DFT results

As measured, HfSi (Pnma) has a volume of 16.97 Å³/atom (diffraction). According to LAK, HfSi (space group Cmmm) has a volume of 18 Å³/atom.

At the LDA level, UIrSn2 (space group Immm) shows a calculated band gap of 0.0 eV.

According to HISS+SOC, Pt2AgAuGa4 (space group Pm) (+1% biaxial strain parallel to (010)) has a density of states within about 0.2 eV of the Fermi level of 0.194 states/eV per atom.

At the LAK level, YNbNi2Sn2 (space group R3m) shows a mean electron mass of 0.56 m_e.